Simulation summary

Compound  Space group  Case  Functional  Remark  Result  experiment
zb-ZnO:Mg with Mg on 33.3% of cation sites  -  stress-free, one quasi-random Zn32Mg16O48 cell  PBEsol  not checked against measurements  a 4.553 Å  -
β-MoB  Cmcm  -  r2SCAN  -  lattice constant a 3.147 Å; b lattice parameter 8.4926 Å; c-axis lattice parameter 3.0827 Å  a = 3.142, b = 8.496, c = 3.072 Å (on the paper's own axes)